Simulation summary

formula  symmetry  functional  result  measured
YCrGeO₅  Pbam  HSE06, on the structure from r²SCAN+U  electronic permittivity 4.04  -
Cs2V5O13  I4mm  HSE06, on the structure from r²SCAN+U  electronic permittivity 3.28  -
GaAl₂Sb₃  Cc  r²SCANh  electronic permittivity 10.83; lowest optical vibration at Γ 51 cm⁻¹; highest vibration at Γ, with the longitudinal shift 331 cm⁻¹  -
AgGaTeS  Cc  r²SCANh  electronic permittivity 7.34; lowest optical vibration at Γ 34 cm⁻¹; highest vibration at Γ, with the longitudinal shift 366 cm⁻¹  -
PbLa₂Br₂  P3̄m1  HSEsol  electronic permittivity 11.10; lowest optical vibration 66 cm⁻¹; top vibration frequency 154.1 cm⁻¹  -
BiSbTeSe₂  R3m  DFT (r2SCAN)  electronic permittivity 21.27  BiSbTeSe2 (alloy, R-3m): electronic permittivity 35 (in the basal plane, infrared reflectance and interference fringes)
barium superoxide  P1̄  PBE0  electronic permittivity 2.49; lowest optical vibration at Γ 34 cm⁻¹; highest vibration at Γ, with the longitudinal shift 1283 cm⁻¹  -
magnesium monoxide  -  DFT (r2SCAN)  electronic permittivity 3.00; lowest optical vibration 399 cm⁻¹; highest vibration at Γ, with the longitudinal shift 719 cm⁻¹; polar coupling factor 1/ε∞ − 1/ε0 0.231  electronic permittivity 2.95 (table mostly at 300 K)
sodium zinc arsenate  P6₃  r²SCANh  electronic permittivity 2.71; lowest optical vibration at Γ 45 cm⁻¹; highest vibration at Γ, with the longitudinal shift 915 cm⁻¹  -
gadolinium tungstate  Pbcn  HSE06, on the structure from r²SCAN  electronic permittivity 2.59  -
Al₂Si₂O₇  C2/m  hybrid DFT (HSE06)  electronic permittivity 2.85; lowest optical vibration at Γ 41 cm⁻¹; highest vibration at Γ, with the longitudinal shift 1352 cm⁻¹  -
Mg3NiO4  Pm-3m  HSE06, on the structure from r²SCAN+U  electronic permittivity 3.54  -
Ti3GeO8  C222  DFT (r2SCAN)  electronic permittivity 5.42; lowest optical vibration at Γ 126 cm⁻¹; highest vibration at Γ, with the longitudinal shift 851 cm⁻¹; mean frequency of the polar vibrations 291 cm⁻¹  -
Bi2Sb2Te3Se3  R3m  DFT (r2SCAN)  electronic permittivity 22.43  -
Ra2MnTiO5  Ima2  PBEsol+U, on the structure from r²SCAN+U  electronic permittivity 5.30  -
Ba(SCN)Cl  P21/m  r²SCANh  electronic permittivity 3.16; lowest optical vibration at Γ 61 cm⁻¹; highest vibration at Γ, with the longitudinal shift 2184 cm⁻¹  -